DFT results

| Formula | Symmetry | Case | experiment | Functional | Remark | Result |
|---|---|---|---|---|---|---|
| monoclinic TiPtSe4 | P2/m | - | - | PBE+D3(BJ) | - | volume 20.7 Å³/atom |
| cubic AlSb | F-43m | - | smallest direct gap 2.2 eV (zincblende, 300 K) | PBE | - | theoretical smallest direct gap 1.255 eV |
| Al2PAs | R-3m | - | - | GFN1-xTB (tight binding) | without LO-TO splitting | highest zone-center phonon 273 cm-1 |
| tetragonal Al2AsSb | P-4m2 | - | - | PBE | - | elastic constant C13 40.85 GPa; elastic constant C33 87.49 GPa; elastic constant C44 42.19 GPa; Poisson's ratio (Hill average) 0.253; Vickers hardness (empirical estimate) 5.058 GPa; longitudinal speed of sound in a polycrystal 5.101 km/s |
| monoclinic Ag3Cu9Sn4 | Pm | - | - | PBE+D3(BJ) | doubtful | density of states within about 0.4 eV of the Fermi level 0.254 states/eV per atom |
| rhombohedral SnSiGe2 | R3m | +1% biaxial strain in the (10-10) plane | - | PET-OMat-S (machine-learned potential) | - | energy relative to the unstrained cell 1.771 meV/atom; mean in-plane stress, positive in tension 1.116 GPa |
| orthorhombic In2Al2P3Sb | Amm2 | Imm2 order | - | PBEsol | - | formation energy -0.25 eV/atom |
| tetragonal SnCd3Se2Te2 | P4mm | +1% biaxial strain in the (001) plane | - | rev-vdW-DF2 | - | strain normal to the (001) plane -0.545 % |
| orthorhombic WAg | Cmmm | - | - | optB88-vdW | - | volume 16.7 Å³/atom |
| orthorhombic HfSnO4 | Cmmm | +3% biaxial strain in the (001) plane, other dimensions held | - | HSE06 | - | theoretical band gap 3.40 eV |
| monoclinic LiAsSe2 | C2/m | - | LiAsSe2 (Cc): volume 21.74 Å³/atom (100 K, diffraction) | PET-OMAD-S (machine-learned potential) | - | volume 20.7 Å³/atom |
| tetragonal MnFeCo6 | P4/mmm | +0.8% biaxial strain in the (110) plane | - | MEAM (force field) | - | volume 11.3 Å³/atom |
| rhombohedral Sc2InGa2N5 | R-3m | +1.5% biaxial strain in the (0001) plane | - | PBE | - | strain normal to the (0001) plane -0.638 % |
| TiCo | Pm-3m | - | bulk modulus 154 GPa | PBEsol | - | bulk modulus 177 GPa |
| trigonal AuCuSn2 | P-3m1 | - | - | PBE | without LO-TO splitting | highest zone-center phonon 190 cm-1 |
| rhombohedral Li2NiMn3O8 | R-3m | +1% biaxial strain in the (0001) plane | - | HSE06 | not the ground state; doubtful: it includes the strain energy of another functional's geometry | energy relative to the unstrained cell 6.489 meV/atom |
| cubic CsPbBr3 | Pm-3m | - | volume 40.45 Å³/atom (diffraction) | PET-OMat-S (machine-learned potential) | - | volume 43.3 Å³/atom |
| SiGe | P3m1 | -1.5% uniaxial strain along [1-100] | - | Tersoff (force field) | - | lowest optical phonon at the zone centre (negative if imaginary) 81.48 cm⁻¹ |
| orthorhombic BaSrZnO3 | Imm2 | - | - | CHGNet 0.3.0 (machine-learned potential) | without LO-TO splitting | highest zone-center phonon 426 cm-1 |
| bcc Rb | - | - | volume 88.14 Å³/atom (77 K, diffraction) | PET-MAD-S 1.6 (machine-learned potential) | - | volume 93.7 Å³/atom |
| cubic KBaTiBiO6 | F-43m | at 12 GPa | - | MACE-MPA-0 (machine-learned potential) | - | volume 13.0 Å³/atom |
| orthorhombic SnGe2SiO8 | Imm2 | - | - | PBEsol | doubtful: it includes the strain energy of another functional's geometry | formation energy -1.97 eV/atom |
| trigonal InGaAlN3 | P3m1 | - | - | SevenNet-0 (machine-learned potential) | - | elastic constant C44 63.28 GPa; Poisson's ratio (Hill average) 0.300; Vickers hardness (empirical estimate) 11.37 GPa; longitudinal speed of sound in a polycrystal 6.918 km/s; transverse speed of sound in a polycrystal 3.700 km/s; elastic Debye temperature 526.5 K |
| hexagonal CoAl | P63/mmc | spins alternating (0001) planes | - | PBE | - | magnetic moment 0.00 μB/atom |
| WMoS4 | - | ultrathin sheet, -1% biaxial strain in its plane | - | PBE | - | ionization potential 5.76 eV |
| orthorhombic AuFeOTe | Cmme | - | - | SevenNet-0 (machine-learned potential) | - | volume 21.7 Å³/atom |
| hexagonal AlB2 | P6/mmm | -1.5% biaxial strain in the (0001) plane | - | PBE | - | volume 8.3 Å³/atom |
| cubic SrRuO3 | - | - | SrRuO3 (perovskite, Pnma): ordered moment 1.4 μB (for Ru, neutron diffraction) | r2SCAN | - | density of states within about 0.2 eV of the Fermi level 0.231 states/eV per atom; spin polarisation near the Fermi level -64.90 %; largest spin moment on one atom 1.438 μB |
| tetragonal Ta5Ge3 | I4/mcm | +1.5% biaxial strain in the (001) plane | - | PBEsol | - | density of states within about 0.4 eV of the Fermi level 0.402 states/eV per atom; energy relative to the unstrained cell 8.497 meV/atom; mean in-plane stress, positive in tension 5.452 GPa |
| orthorhombic Ta3SbO10 | Pmm2 | - | - | PET-OMat-S (machine-learned potential) | - | volume 12.8 Å³/atom |
| orthorhombic Li6CoMnN4 | I222 | +1.5% biaxial strain in the (001) plane | - | PET-OMat-S (machine-learned potential) | - | energy relative to the unstrained cell 3.133 meV/atom; mean in-plane stress, positive in tension 3.619 GPa |
| tetragonal Pd | I4/mmm | - | - | SevenNet-l3i5 (machine-learned potential) | doubtful: the cell is unstable against strain in DFT | elastic constant C11 122.1 GPa; elastic constant C12 160.2 GPa; elastic constant C13 134.1 GPa; elastic constant C33 190.4 GPa; elastic constant C44 72.32 GPa |